Simulation summary

We ran r²SCAN on Pb<sub>3</sub>O<sub>2</sub>(OH)<sub>2</sub> [I-4] and found that its density-of-states mass of the electrons is 1.25 mₑ, its density-of-states mass of the holes is 16.12 mₑ, its mean hole mass in r2SCAN is 6.43 mₑ, its electrons' least distance to the next band, among the states near their edge is 0.00 eV, its electron mass in the lightest direction is 0.66 mₑ and its electron mass in the heaviest direction is 0.68 mₑ. When SrCa<sub>3</sub>O<sub>4</sub> [Pm-3m] is calculated with HSEsol, the calculated least direct gap is 4.88 eV, the density is 3.94 g/cm³ and the energy above competing phases is 43 meV/atom. When YAl<sub>3</sub>C<sub>3</sub> [Pbca] is calculated with r²SCAN, the formation energy is -0.4 eV/atom. When Cr<sub>2</sub>W<sub>10</sub>N<sub>13</sub> [P4/mbm] is calculated with r²SCAN, the formation energy is -0.5 eV/atom. When Ga3BN4 [Cc] is calculated with HSE06, the magnetic moment is 0.0 μB/atom. When Ca3(PO4)2 (hexagonal, R3c) is measured, the Young's modulus is 100 GPa (ceramic). We ran r²SCAN on tuite (TCP) and found that its shear modulus is 49 GPa and its Young's modulus is 129 GPa. We ran r²SCAN on Ba4Ti6CO13 [I4/mmm] and found that its formation energy is -3.1 eV/atom. We ran r²SCAN on PtCu3N [Pm-3m] and found that its magnetic moment is 0.0 μB/atom. We ran r²SCAN on ZrNi<sub>4</sub>Cd [F-43m] and found that its shear modulus is 81 GPa and its Young's modulus is 211 GPa. When HfZr<sub>2</sub>V<sub>2</sub>MnGe<sub>3</sub> [Pmmn] is calculated with r²SCAN, the largest atomic moment is 3.34 μB, the magnetisation is 0.00 T, the size of the spin polarisation at Fermi level is 0.00 % and the lead of parallel spins over the best other order is -135 meV per magnetic atom. Experiment gives Cu2ZnGeS4 (I-4) a band gap of 2.25 eV (single crystal, spectroscopic ellipsometry at room temperature) and a band gap of 2.11 eV (10 K, optical transmission). Experiment gives Cu2ZnGeS4 (orthorhombic, Pmn21) a density of 4.37 g/cm³. We ran r2SCANh on kesterite Cu2ZnGeS4 [I-4] and found that its calculated least direct gap is 1.82 eV, its calculated band gap with spin-orbit coupling is 1.81 eV, its density is 4.41 g/cm³ and its energy above competing phases is -16 meV/atom. When the dilute limit of Al doping in ruthenium diboride [Pmmn] is calculated with r²SCAN, the heat of solution of Al on Ru's site is 0.62 eV, the heat of solution of Al on Ru's site at saturation is 1.31 eV, the change of volume by one atom of Al on Ru's site is -0.7 Å³ and the binding energy of Al on Ru's site with a vacancy is 0.20 eV. When the (001) surface of Ca4LaPd3 [I4/mcm] is calculated with r²SCAN, the work function is 3.0 eV. When CaBi<sub>2</sub>Te<sub>4</sub> [R-3m] (no spin) is calculated with r2SCAN+rVV10, the formation energy is -0.7 eV/atom. When C12As4N12IF31 [P1] is calculated with HSE06+D3, the calculated least direct gap is 3.85 eV and the density is 2.58 g/cm³. Experiment gives CuNb2O6 (phase not stated) a band gap of 1.9 eV (powder, p-type, solution combustion synthesis, calcined at 600 C). We ran HSE06 on copper(II) niobate [C2/c] and found that its calculated band gap is 3.8 eV.